First-principles data

Q: What does PBEsol, at 300 K with vibrations give for Ca1 Hg2 In2 Pd1 (Pmma, No. 51)?
A: The volume at 300 K with vibrations by PBEsol is 22.81 Å³ per atom.

Q: What does PBEsol, at 300 K with vibrations give for Ca1 Hg3 (Pm-3m, No. 221)?
A: The volume at 300 K with vibrations by PBEsol is 24.61 Å³ per atom.

Task: estimate the PBEsol, at 300 K with vibrations result for B1 Hf2 N1 (R-3m, No. 166).
Answer: volume at 300 K with vibrations by PBEsol 12.28 Å³ per atom

Task: estimate the PBEsol, at 300 K with vibrations result for Zr2PN (P63/mmc).
Answer: volume at 300 K with vibrations by PBEsol 14.88 Å³ per atom

Task: estimate the PBEsol, at 300 K with vibrations result for P1 Pd1 Pr1 (P6_3/mmc, No. 194).
Answer: volume at 300 K with vibrations by PBEsol 20.18 Å³ per atom

Q: What does PBEsol, at 300 K with vibrations give for B1 Nb2 Sn3 Zr3 (P6_3/mcm, No. 193)?
A: The volume at 300 K with vibrations by PBEsol is 18.78 Å³ per atom.

Q: What does PBEsol, at 300 K with vibrations give for Al3 Hf4 (P6/mmm, No. 191)?
A: The volume at 300 K with vibrations by PBEsol is 18.86 Å³ per atom.

Task: estimate the PBEsol, at 300 K with vibrations result for Cu1 Sb3 Zr2 (P-4m2, No. 115).
Answer: volume at 300 K with vibrations by PBEsol 21.62 Å³ per atom
As measured, it has a volume of 22.51 Å³/atom (diffraction).

Q: What does PBEsol, at 300 K with vibrations give for TbPd2PtSi (P4mm)?
A: The volume at 300 K with vibrations by PBEsol is 17.51 Å³ per atom.

Q: What does PBEsol, at 300 K with vibrations give for Sb3 Si1 Zr5 (P6_3/mcm, No. 193)?
A: The volume at 300 K with vibrations by PBEsol is 20.52 Å³ per atom.

Q: What does PBEsol, at 300 K with vibrations give for GaSn8Ge (P1)?
A: The volume at 300 K with vibrations by PBEsol is 32.33 Å³ per atom.

Task: estimate the PBEsol, at 300 K with vibrations result for B6 Be3 Mn8 (Cmmm, No. 65).
Answer: volume at 300 K with vibrations by PBEsol 8.51 Å³ per atom